Calculated properties

[PBE0] MnSO4 (Cmcm): site-resolved spin magnetic moment of Mn = 4.24 μ_B [measured: ordered moment 4.8 μB (for Mn, at 4.2 K, by neutron diffraction, on a polycrystal)]
[evGW0] zinc-blende BeS (F-43m), on the r2SCAN structure: computed smallest direct band-gap energy Eg,dir = 7.78 eV
[revPBE+D3] apatite Ca₅FO₁₂P₃: cell length a = 9.411 angstrom, unit-cell edge length c = 6.872 angstrom [measured: a = 9.368, c = 6.884 Å (fluorapatite, 298 K, X-ray diffraction)]
[vdW-DF-cx] P-phase NaNbO₃ (Pbcm): average volume per atom = 11.9 Å³/atom [measured: volume 11.89 Å³/atom (diffraction)]
[r²SCAN] scheelite F₄LiLu: computed band gap = 8.05 eV [measured: band gap 10.4 eV (scheelite, single crystal)]
[RPBE] fluorite O₂Th: K0 = 177 GPa [measured: bulk modulus 193 GPa (single crystal, 298 K, from ultrasonic single-crystal constants)]
[r2SCAN0] LiNb₃O₈ (P2₁/c) (remark: of the electrons alone, at long wavelengths): optical index n = 2.13, linear birefringence = 0.0862
[HLE17] RbSc(SeO3)2 (P63mc), on the r2SCAN structure: computed smallest direct band-gap energy Eg,dir = 4.55 eV [measured: optical gap 4.9 eV (298 K, UV-vis diffuse reflectance)]
[HSEsol] inverse spinel CoFe₂O₄ (Imma): site-resolved spin magnetic moment of Co = 2.56 μ_B, site-resolved spin magnetic moment of Fe = 3.97 μ_B
[r²SCAN] Cu2ZnSnSe4 (I-42m): energy required to separate the solid into free neutral atoms = 3.30 eV/atom
[G₀W₀@PBE] ZnS2 (Pa-3), on the r2SCAN structure: computed band gap = 2.45 eV [measured: band gap 2.7 eV]
[PBE+U] NiSO4 (Cmcm): cell length a = 5.223 angstrom, unit-cell edge length b = 8.014 angstrom, unit-cell edge length c = 6.511 angstrom [measured: a = 5.155, b = 7.842, c = 6.338 Å (diffraction, on the paper's own axes)]